Calculated properties

Task: estimate the DFT-PBE result for La$_6$CdInC$_2$ [P4/mmm] (+2.4% isotropic strain within the (110) plane).
Answer: density of states within about 0.2 eV of the Fermi level 0.935 states/eV per atom

Q: What does DFT (LDA) give for VSnSe4 [P-3m1]?
A: The density of states within about 0.2 eV of the Fermi level is 0.461 states/eV per atom, the spin polarisation near the Fermi level is 63.49 % and the largest spin moment on one atom is 1.176 μB.

Q: What does LAK give for Hf$_2$TiC$_2$N [P-3m1]?
A: The density of states within about 0.2 eV of the Fermi level is 0.159 states/eV per atom.

Task: estimate the DFT (LDA) result for LiO8 [C2/m] (+2% biaxial strain in the (001) plane, other dimensions held).
Answer: density of states within about 0.2 eV of the Fermi level 0.392 states/eV per atom

Task: estimate the DFT-PBE result for SiSn [Fm-3m].
Answer: density of states within about 0.2 eV of the Fermi level 0.521 states/eV per atom and mean Fermi velocity 12.73 10⁵ m/s

Q: What does DFT (LDA) give for InGaBi$_2$ [R3m] (+1.6% isotropic strain within the (0001) plane)?
A: The density of states within about 0.2 eV of the Fermi level is 0.131 states/eV per atom, the energy relative to the unstrained cell is 3.914 meV/atom and the mean in-plane stress, positive in tension is 1.191 GPa.

Q: What does DFT-r2SCAN give for W [Im-3m]?
A: The density of states within about 0.2 eV of the Fermi level is 0.428 states/eV per atom and the mean Fermi velocity is 8.501 10⁵ m/s.

Q: What does DFT-PBE give for AlB2-type CrB2 [P6/mmm] (at 16 GPa)?
A: The density of states within about 0.2 eV of the Fermi level is 0.776 states/eV per atom, the mean Fermi velocity is 2.808 10⁵ m/s, the spin polarisation near the Fermi level is 53.83 %, the largest spin moment on one atom is 0.684 μB, the Drude plasma energy (mean over directions) is 5.611 eV and the Drude plasma energy (in the basal plane) is 5.219 eV.
Measurements on CrB2 (hexagonal C32 (AlB2-type), P6/mmm) at ambient pressure find an ordered moment of 0.5 μB (single crystal, for Cr, neutron scattering).

Q: What does DFT-PBEsol give for Hf$_3$Nb [Pmm2] (constrained to the Hf$_3$Zr lattice)?
A: The density of states within about 0.2 eV of the Fermi level is 1.315 states/eV per atom and the mean Fermi velocity is 2.672 10⁵ m/s.

Q: What does DFT-PBE give for CsNaSnN$_2$ [P-4m2] (remark: doubtful)?
A: The density of states within about 0.2 eV of the Fermi level is 0.057 states/eV per atom.

Task: estimate the DFT-PBEsol result for zinc-blende FeN [F-43m].
Answer: density of states within about 0.2 eV of the Fermi level 0.627 states/eV per atom and mean Fermi velocity 3.787 10⁵ m/s

Q: What does PW91 give for PtAl$_2$ [P4/mmm]?
A: The density of states within about 0.2 eV of the Fermi level is 0.416 states/eV per atom and the mean Fermi velocity is 8.107 10⁵ m/s.

Q: What does DFT-PBEsol give for MnZn$_3$ [P6$_3$/mmc] (+2% axial strain along [1-100] at fixed cross-section)?
A: The density of states within about 0.2 eV of the Fermi level is 0.431 states/eV per atom, the spin polarisation near the Fermi level is -20.37 %, the largest spin moment on one atom is 3.080 μB, the energy relative to the unstrained cell is 2.460 meV/atom and the uniaxial stress, positive in tension is 2.956 GPa.
Experimentally, unstrained MnZn3 (α) has an ordered moment of 2.5 μB (for Mn, neutron diffraction).

Task: estimate the DFT-PBE result for HfMoS$_5$ [I4mm].
Answer: density of states within about 0.2 eV of the Fermi level 0.546 states/eV per atom

Q: What does DFT-PBE give for LiNiO$_2$ [P4/mmm] (biaxially strained by +1.5% in the (110) plane, cell otherwise fixed)?
A: The density of states within about 0.2 eV of the Fermi level is 0.730 states/eV per atom, the mean Fermi velocity is 3.355 10⁵ m/s, the spin polarisation near the Fermi level is -14.80 %, the largest spin moment on one atom is 0.195 μB and the energy relative to the unstrained cell is 4.345 meV/atom.

Task: estimate the revPBE result for Al$_3$GaP$_4$ [I422] (at p = 3 GPa).
Answer: density of states within about 0.2 eV of the Fermi level 0.394 states/eV per atom